Simulation summary

tetragonal CsO2 (space group I4/mmm), +2% biaxial strain in the (110) plane | r2SCAN | volume per atom: 24 Å³ per atom; vs expt.: unstrained CsO2 (I4/mmm): volume 24.55 Å³/atom (diffraction)
brucite MgH$_2$O$_2$ (space group P-3m1), +1% uniaxial deformation along [11-20], cell otherwise fixed | GW (G0W0@PBE) | theoretical minimum direct band gap: 7.382 eV
Rb2PtC2 (space group P-3m1) | AM05 | formation energy from the elements: 0.0 eV per atom
cubic perovskite CsHgF$_3$, at 10 GPa | PBE | effective mass of electrons: 0.34 m₀